Simulation summary

formula  space group  system  theory  remark  result  lab value
Li4SSe  R-3m  (11-20) surface, 10.4 Å film  PET-OMat-S (machine-learned potential)  -  surface energy 0.45 J/m2  -
lithium bismuthate  R-3  -  r2SCAN+rVV10  -  formation energy -1.35 eV/atom  -
C16 FeZr2  -  -  LAK  -  density of states within about 0.4 eV of the Fermi level 0.906 states/eV per atom  -
Pb4C3Ge  P-4m2  B on the C site (B(C)) (site 1 of 2), dopant: B, 16.7%  LAK  doubtful: the average over energy may be far from the value at the Fermi level itself, and can even change the other way  density of states within about 0.4 eV of the Fermi level 0.144 states/eV per atom  -
WC-type MoN  P-6m2  (11-20) surface, 10.0 Å film  DFT (r2SCAN)  doubtful: it includes the strain energy of another functional's geometry  surface energy 2.04 J/m2  -
TaNbP2  Imm2  (010) surface, 6.7 Å film  DFT (r2SCAN)  -  work function 4.85 eV  -
CuCoSi2(010) surface  Pmc21  film thickness 11.3 Å  DFT (PBEsol)  -  density of states within about 0.2 eV of the Fermi level 0.483 states/eV per atom  -
Hf2Ta3  C2/m  (110) surface, 8.8 Å film  DFT (PBEsol)  doubtful: it includes the strain energy of another functional's geometry  surface energy 2.55 J/m2  -
rhombohedral antimony(III) telluride  R-3m  neutral Te vacancy (V(Te)) (3-fold site), Te-rich chemical potentials, 35 atoms per supercell, biaxial ε∥ = +2% in (0001)  PET-OMat-S+D3(BJ) (machine-learned potential)  -  formation energy 1.37 eV  -
Ag3V(111) surface  Pm-3m  film thickness 7.2 Å  DFT (PBE)  -  surface energy 0.95 J/m2  -
6H-ZnS  P63mc  (10-10) surface, 4.4 Å film  DFT (LDA)  -  electron affinity 4.26 eV  ZnS (cubic, F-43m): electron affinity 3.9 eV (298 K)
Ta2HfC3  Immm  B on the C site (B(C)) (site 2 of 2), dopant: B, 16.7%  DFT (r2SCAN)  -  lattice constant a 3.209 Å; lattice constant b 4.538 Å; lattice constant c 9.625 Å; mean distance from the doped site to its 6 nearest neighbours 2.284 Å; change in volume per atom 1.496 %  -
BP  P63/mmc  sheet, 5 layers  DFT (LDA)  -  cleavage energy 0.20 J/m2  -
AlSc2N3  Immm  Sn on the Sc site (Sn(Sc)), 1-in-10 replacement  DFT (r2SCAN)  -  calculated widest gap near the Fermi level 1.287 eV; calculated gap between filled and empty levels 0.000 eV  -
TiZrHf2N4  R3m  neutral Hf vacancy (V(Hf)) (site 1 of 2), 32 atoms per supercell  DFT (PBEsol)  -  mean outward shift of the defect site's first shell of neighbours 0.077 Å; largest shift of a host atom 0.111 Å  -
SrHBr  P4/nmm  -  DFT (r2SCAN)  -  lattice constant a 4.228 Å; lattice constant c 7.326 Å  a = 4.254, c = 7.29 Å (diffraction)
Hg2SeTe  P3m1  neutral Hg antisite on the Te site (Hg(Te)), relative to the pure elements, supercell of 36 atoms  DFT (PBE)  doubtful: it includes the strain energy of another functional's geometry  formation energy 1.17 eV  -
BTaO4  I41/amd  -  DFT (PBEsol)  -  formation energy -2.83 eV/atom  -
LuNi2B2C  I4/mmm  Al substituting for Ni, 25% Al  DFT (PBE)  -  density of states within about 0.4 eV of the Fermi level 0.350 states/eV per atom  -
Ga2PAs(11-20) surface  P3m1  film thickness 7.8 Å  revPBE  -  ionization potential 5.30 eV  -
L12 PdCu3  Pm-3m  (111) surface, 6.4 Å film  WC  doubtful  density of states within about 0.2 eV of the Fermi level 0.357 states/eV per atom  -
ZrTiN2  C2/m  neutral Ti vacancy (site 2 of 2), 24-atom cell, from the pure elements  DFT (PBE)  doubtful: it includes the strain energy of another functional's geometry  formation energy 2.86 eV  -
full-Heusler AlMn2V(110) surface  -  film thickness 10.1 Å  DFT (PBEsol)  doubtful  mean distance to the nearest neighbour 2.440 Å; distance between the film's outermost nuclei 8.441 Å; shortest distance between two atoms 2.370 Å  -
Ag2ReCl6  R-3  2D sheet, 1L  rev-vdW-DF2  -  calculated band gap 0.66 eV  -